Calculated properties

1. alpha-cristobalite silicon(IV) oxide: MACE-MPA-0+D3(BJ) (machine-learned potential) average volume per atom 14.0 Å³ per atom; vs experiment: volume 14.27 Å³/atom (296 K, diffraction)
2. FeIr3 (I4/mmm): r²SCAN average volume per atom 13.8 Å³ per atom
3. BaTaNO2 (P4/mmm): DFT-LDA average volume per atom 13.3 Å³ per atom
4. Zn$_{6}$ScY$_{5}$ (Immm, orthorhombic): PET-MAD-S 1.6 (machine-learned potential) average volume per atom 22.0 Å³ per atom
5. Al$_{2}$Pd (Fm-3m, cubic), at 8 GPa: r2SCAN+D3(BJ)-ATM average volume per atom 16.0 Å³ per atom
6. Sc$_{4}$AsSe$_{3}$ (I4/mmm, tetragonal): GGA-PBEsol average volume per atom 19.7 Å³ per atom
7. Ga$_{3}$Se$_{4}$ (R-3m, rhombohedral): rev-vdW-DF2 average volume per atom 21.7 Å³ per atom
8. RuTl$_{2}$Cl$_{2}$Br$_{4}$ (C2/m, monoclinic): GGA-PBEsol average volume per atom 27.0 Å³ per atom